Simulation summary

Compound; Symmetry; Case; experimental value; Theory; Remark; Result
tetragonal NbPO5; P4/nmm, #129; -3% equibiaxial strain in (001); -; RPBE; without LO-TO splitting; highest Γ-point phonon frequency 1186 1/cm
trigonal Al6N5P; P3m1, #156; -; -; PET-OMAD-S (machine-learned potential); -; "G_H 85.99 GPa; Young's modulus (Voigt–Reuss–Hill average) 218.9 GPa; elastic modulus C11 269.1 GPa; elastic modulus C12 100.8 GPa; elastic modulus C13 99.90 GPa; elastic modulus C33 307.4 GPa"
hexagonal ReSSe; P63mc, #186; under 3 GPa pressure; -; PBE+D3(BJ); -; V/N 17.0 Å³ per atom
zinc-blende AlP; F-43m; -; smallest direct gap = 3.62 eV (experimental value from Madelung's handbook); GW (G₀W₀@LDA); -; calculated minimum direct band gap 3.808 eV